LaIr2Al3 (P6/mmm), Y substituting for La, 1 in 6 / WC / density of states within about 0.4 eV of the Fermi level: 0.565 states/eV per atom
CoMn₃, (0001) surface slab, thickness ≈ 8 Å / v2-sregTM / work function: 5.13 eV
Ti5Co6Zn (Immm), (001) surface, 6.2 Å film / PBEsol+DMFT / largest lasting moment of a d shell in the paramagnet: 0.166 μB / largest instantaneous moment of a d shell: 1.647 μB / mass enhancement of the quasiparticles: 1.329
tetragonal Cu₆Pt(001) surface (#139), slab thickness = 11.4 Å / r2SCAN meta-GGA / density of states within about 0.2 eV of the Fermi level: 0.319 states/eV per atom
monoclinic Gd2O3 (C2/m), Lu substituting for Gd (site 1 of 3), 1 in 12 / r2SCAN meta-GGA / computed widest gap near the Fermi level: 4.010 eV / computed gap between filled and empty levels: 4.010 eV; vs experiment: Gd2O3 (C2/m): optical gap 5.1 eV (roughly, at an unstated temperature, by electron energy-loss spectroscopy, on a thinned polycrystal)
cubic AlFeMnMo(110) surface (#216), slab thickness = 6.1 Å / rev-vdW-DF2 / density of states within about 0.2 eV of the Fermi level: 0.975 states/eV per atom / spin polarisation near the Fermi level: -12.84 % / largest spin moment on one atom: 2.530 μB
trigonal AgAu₂InSb (#156) / DFT (PBEsol) / lowest optical phonon at the zone centre (negative if imaginary): 59.10 cm⁻¹
orthorhombic Al₃Ca₄Si (#25), Si-site Zn (Zn_{Si}), 1 of 4 replaced / PET-OMat-S (machine-learned potential) / substitution energy: 0.70 eV
monoclinic AlBiCa₂O₆(010) surface (#14), slab thickness = 5.6 Å / DFT-LDA / ionization energy: 5.40 eV
tetragonal Ag₂Ta₃(110) surface (#139), slab thickness = 9.5 Å / HSE06 hybrid DFT (remark: doubtful: it includes the strain energy of another functional's geometry) / surface energy: 1.96 J/m²
monoclinic C₄O₃Zr₈ (#12) / r2SCAN+D3(BJ)-ATM / density of states within about 0.4 eV of the Fermi level: 0.332 states/eV per atom
YPdBC (P4/nmm), neutral B-on-C antisite, 32-atom cell, from the pure elements / r2SCAN meta-GGA / formation energy: 1.32 eV
hexagonal Ca₂Ir₃V(10-10) surface (#194), slab thickness = 14.2 Å / HSE06 hybrid DFT / density of states within about 0.2 eV of the Fermi level: 0.458 states/eV per atom
SrIrIn6 (Pmma), neutral Ir vacancy, 32-atom cell / HSE06 hybrid DFT / density of states within about 0.4 eV of the Fermi level: 0.320 states/eV per atom
trigonal MgS₃Y₂ (#164), neutral S vacancy defect (Vac_{S}) (next to 3 Mg and 3 Y), supercell of 24 atoms / TM / density of states within about 0.4 eV of the Fermi level: 0.278 states/eV per atom
orthorhombic FeGeMn (#59) / SevenNet-l3i5 (machine-learned potential) / volume: 12.9 Å³ per atom